ScInTe$_2$ (R-3m) / MACE-MPA-0 (machine-learned potential) (remark: without LO-TO splitting) / top zone-centre optical mode 217 cm⁻¹
CdGeZn2O4 (P2/m) / AM05 / effective mass of electrons 0.49 m0
NbWO4 (Cmmm) / r²SCAN / calculated density 8.238 g/cm3 / avg. NN distance r$_{NN}$ 1.992 angstrom / cell parameter a 7.010 angstrom / lattice constant b 7.061 angstrom / c lattice constant 2.775 angstrom / average nearest-neighbor distance at the 6-coordinate W site 2.013 angstrom
Ti$_5$NbCo$_6$ (Immm) / rVV10 / calculated E$_g$ 0.0 eV
CdPbCu4O6 (Pmm2) / r2SCAN+D3(BJ) (remark: doubtful: it includes the strain energy of another functional's geometry) / E$_f$ -0.9 eV per atom
CsCl-type zinc oxide / GGA-PBEsol / density of states within about 0.2 eV of the Fermi energy 0.254 states/eV per atom / average Fermi velocity 1.477 10⁵ m/s
WSi (P2$_1$3), +4.5% axial strain along [111] at fixed cross-section / HSE / density of states within about 0.2 eV of the Fermi energy 0.407 states/eV per atom
Y$_3$AsS (P2$_1$/m), same cell size and shape as Sc$_3$AsS / OFR2 / density of states within about 0.2 eV of the Fermi energy 0.721 states/eV per atom
Pb$_4$GeSTe$_4$ (I4mm) / r²SCAN / calculated E$_g$ 0.8 eV
AuHgGa2 (Cmcm) / r2SCAN+SOC / density of states within about 0.2 eV of the Fermi energy 0.333 states/eV per atom
CrPt (Pmma) / MS2 / density of states within about 0.4 eV of the Fermi energy 0.834 states/eV per atom / maximum local spin moment 2.610 μ_B; vs experiment: CrPt (P4/mmm): ordered moment = 2.24 μB (for Cr, neutron diffraction)
Cd$_5$MgS$_3$Te$_3$ (Cm) / MACE-MPA-0 (machine-learned potential) / incompressibility 40 GPa
TaMnNi2 (I4/mmm) / GGA-PBEsol / E$_f$ -0.2 eV per atom
Cu$_6$In$_2$BiSb (P-6m2) / rSCAN / atomic volume 18 A^3/atom
WIr2Ga (P4/mmm) / MACE-MPA-0 (machine-learned potential) / E$_f$ -0.4 eV per atom
bromine (Cmce), at 4 GPa / r2SCANh / calculated E$_g$ 2.4 eV
cadmium diarsenide (I4$_1$22), biaxial ε$_∥$ = +0.8%, (100) plane / HSE / atomic volume 26 A^3/atom
Sc2Pd3Ag (P4mm) / r²SCAN / calculated density 8.270 g/cm3 / avg. NN distance r$_{NN}$ 2.786 angstrom / cell parameter a 3.416 angstrom / c lattice constant 8.896 angstrom / average nearest-neighbor distance at the 10-coordinate Sc site 2.856 angstrom
In$_2$ZrI$_6$ (R-3) / r2SCAN+rVV10 (remark: doubtful) / reciprocal of the direction-averaged inverse hole effective mass 0.712 m0
In$_3$AlNP$_3$ (P3m1) / r²SCAN / atomic volume 22 A^3/atom
TaW3Ni2 (Cmmm) / r²SCAN / density of states within about 0.2 eV of the Fermi energy 0.640 states/eV per atom / shear modulus (VRH average) 101.8 GPa / Hill Young's modulus E$_H$ 271.1 GPa / Poisson's ratio ν$_H$ in the Hill approximation 0.332 / polycrystalline longitudinal elastic wave velocity v$_l$ 4.973 km s⁻¹ / v$_t$ (polycrystal) 2.496 km s⁻¹
D0c Pt$_3$Al / HSE / calculated E$_g$ 0.0 eV
Ti2FeN (P63/mmc) / GGA-PBEsol / incompressibility 187 GPa
Ag$_4$C$_4$N$_4$Te$_3$S (Pm) / GGA-PBEsol / minimum first-shell coordination distance d$_{min}$ of Ag 2.141 angstrom / longest Ag–X distance (X = first-shell neighbor) 2.172 angstrom